DFT results

[DFT-LDA] ordered Si0.5Ge0.2Sn0.3 (Cm), +2% biaxial strain in the (001) plane: volume = 24.0 Å³/atom
[GGA-PBEsol] ordered SnS1.75Se0.25 (R3m): volume = 23.5 Å³/atom
[PET-OMat-S (machine-learned potential)] wurtzite MgSe (P6_3mc): volume = 27.0 Å³/atom
[GGA-PBEsol] Ba4HfO6 (R-3c), +1.5% uniaxial strain along [0001]: volume = 18.1 Å³/atom
[PET-OMat-S (machine-learned potential)] NiPdSi2 (P2_1/m), +3% biaxial strain in the (001) plane: volume = 14.0 Å³/atom
[MACE-MPA-0 (machine-learned potential)] Hf4Zr2NbN7 (C2/m), +1.5% uniaxial strain along [001]: volume = 11.8 Å³/atom
[SevenNet-l3i5 (machine-learned potential)] AlCdClS2 (P2/m), at 1.5 GPa: volume = 22.8 Å³/atom
[DFT-LDA] BC8 Si, -2% biaxial strain in the (001) plane: volume = 17.4 Å³/atom; vs observed: unstrained Si (Ia-3): volume = 18.26 Å³/atom (diffraction)
[AM05] B20 CoSi (P213), +1% biaxial strain in the (001) plane: volume = 10.7 Å³/atom
[BLYP] Sn2GeSiO8 (Pmmm): volume = 11.5 Å³/atom
[PET-OMat-S (machine-learned potential)] COTiZn (R3m), +0.5% biaxial strain in the (10-10) plane: volume = 12.8 Å³/atom
[PET-OMat-S (machine-learned potential)] ordered Si2.5Ge0.5P4 (Pm): volume = 21.3 Å³/atom